V3FeCo4 [I4/mmm], at 2.5 GPa by DFT (r2SCAN) (remark: doubtful) => total magnetic moment per atom 0.00 μB per atom
ZrFe2Sb [P63/mmc, hexagonal] by hybrid DFT (HSE06) (remark: not the ground state) => calculated band gap 0.00 eV
Ca3Cu2O5 [Immm, orthorhombic] by DFT (LDA) => N(E) within ~0.2 eV of E_F 0.230 states/eV per atom
NbMnSe5 [P21/m, monoclinic] by DFT (PBEsol) (remark: not the ground state; doubtful: it includes the strain energy of another functional's geometry) => formation enthalpy -0.58 eV/atom
Ag2Cu2TiS4 [I-42m, tetragonal] by B3LYP => calculated band gap 2.83 eV
Mn2CoGe [P4/mmm, tetragonal] by DFT (PBEsol) => Poisson's ratio (Voigt–Reuss–Hill average) 0.289, polycrystalline longitudinal elastic wave velocity v_l 6.236 km/s, transverse acoustic velocity v_T in polycrystalline form 3.394 km/s, Debye characteristic temperature from elastic data 498.5 K
Bi2O3 (bismuth(III) oxide) [R3m, rhombohedral] by HSE06+BSE => electron–hole binding energy of the lowest direct excitonic state 0.440 eV, spectral position of the lowest-energy bright exciton 3.302 eV, BSE refractive index at 589 nm 2.614; vs expt.: Bi2O3 (P21/c): refractive index = 2.48 (at 580 nm)
Nb5Au2 [I4/mmm] by PET-OMat-S (machine-learned potential) => elastic stiffness coefficient c44 5.94 GPa, Poisson's ratio (Voigt–Reuss–Hill average) 0.442
Te2Se [P63mc, hexagonal], relaxed from Cmc2_1 by DFT (LDA) => volume 27.9 Å^3/atom
Hf2ZrSiS8 [P-42m, tetragonal] by DFT (PBEsol) => lowest zone-center optical phonon frequency (negative if imaginary) 47.88 cm⁻¹, R(589 nm) 38.69 %, n at 589 nm 4.196, Im(ñ) at 589 nm 0.614, n at 193 nm 1.712, Im(ñ) at 193 nm 2.222
SnGeS4 [P-42c, tetragonal], keeping the SnGeSe4 lattice by DFT (PBEsol) => incompressibility 13 GPa
Sn2TaTe6 [C2/m, monoclinic] by DFT (LDA) => N(E) within ~0.2 eV of E_F 0.457 states/eV per atom
SrCr2O5 [P21/m], on the lattice of SrV2O5 by HISS (remark: doubtful) => calculated band gap 2.96 eV
W (tungsten) [Cccm, orthorhombic] by r²SCAN+SOC => N(E) within ~0.2 eV of E_F 0.778 states/eV per atom
GeNbF6 [Fm-3m, cubic] by PET-MAD-S 1.6 (machine-learned potential) => incompressibility 62 GPa
Ga2Al2P3Sb [Cm] by hybrid DFT (HSE06) => transverse acoustic velocity v_T in polycrystalline form 3.536 km/s, Debye characteristic temperature from elastic data 414.7 K
B2Al4N3As3 [Cm, monoclinic] by PET-OMAD-S (machine-learned potential) => lowest zone-center optical phonon frequency (negative if imaginary) -261.3 cm⁻¹
Lu3O [P63/mcm, hexagonal], biaxially strained by +1.6% in the (10-10) plane by DFT (r2SCAN) (remark: doubtful) => E_strain 4.898 meV per atom
CO2 [P6222] by DFT (PBEsol) => volume 8.1 Å^3/atom; vs expt.: CO2 (Pa-3): volume = 14.82 Å³/atom (150 K, diffraction)
C7H10O5 [P1] by rVV10 (remark: doubtful) => m_e* 3.86 mₑ
BaCuSbTe3 [P21/m, monoclinic] by MACE-MPA-0 (machine-learned potential) => VRH shear modulus G 14.56 GPa, Young's modulus E in the Hill approximation 36.77 GPa, Poisson's ratio (Voigt–Reuss–Hill average) 0.263, polycrystalline longitudinal elastic wave velocity v_l 2.804 km/s, transverse acoustic velocity v_T in polycrystalline form 1.591 km/s, Debye characteristic temperature from elastic data 162.7 K
KNaMnH6 [P42/mmc, tetragonal] by DFT (PBEsol) => total magnetic moment per atom 0.33 μB per atom
ScTaO4 (scandium tantalate) [P21, monoclinic], sheared by +4.5% between the [100] and [010] axes by hybrid DFT (HSE06) => calculated band gap 4.67 eV
LaLuO3 (lanthanum lutetium oxide) [P3m1, trigonal] by hybrid DFT (HSE06) => calculated lowest direct bandgap 5.948 eV; vs expt.: LaLuO3 (Pnma): optical gap = 5.6 eV (at an unstated temperature, on a single crystal)